Computed values

body-centered cubic V; vdW-DF2; spin moment at the V site 0.00 Bohr magnetons
alpha-IrV; OFR2; spin moment at the V site 0.00 Bohr magnetons
cubic V4GaS8 (F-43m); PBE0; spin moment at the V site 1.69 Bohr magnetons [experiment: V4GaS8 (rhombohedral lacunar spinel, R3m): ordered moment = 0.22 μB (for V, 1.5 K, powder neutron diffraction)]
MoPt2-type Pt2V; LAK; spin moment at the V site 1.35 Bohr magnetons
VCl3 (R-3); BLYP (remark: it relaxed far from the starting structure); spin moment at the V site 1.78 Bohr magnetons
L21 VRu2Ge; r2SCAN+D3; spin moment at the V site 1.03 Bohr magnetons
hexagonal V2CAs (P63/mmc); optB86b-vdW; spin moment at the V site 0.00 Bohr magnetons
rocksalt VO (Fm-3m); r2SCAN+D3; spin moment at the V site 2.02 Bohr magnetons